DFT results

| Crystal | Space group | System | Theory | Calculated E_g^dir [eV] | experimental value |
|---|---|---|---|---|---|
| AgAlS2 | P3m1 | - | AM05 | 1.790 | AgAlS2 (I-42d): band gap 3.19 eV (the energy of the direct band-edge exciton, at 300 K, by thermoreflectance spectroscopy, on a single crystal) |
| B3N2P | Imm2 | -1.5% biaxial strain in the (100) plane | SCAN+rVV10 | 1.093 | - |
| CaMgSbH | P4/nmm | on the lattice of CaMgBiH | HSE | 1.632 | - |
| Ga2Ge2O7 | C2/m | on the lattice of Sc2Ge2O7 | LDA | 1.535 | - |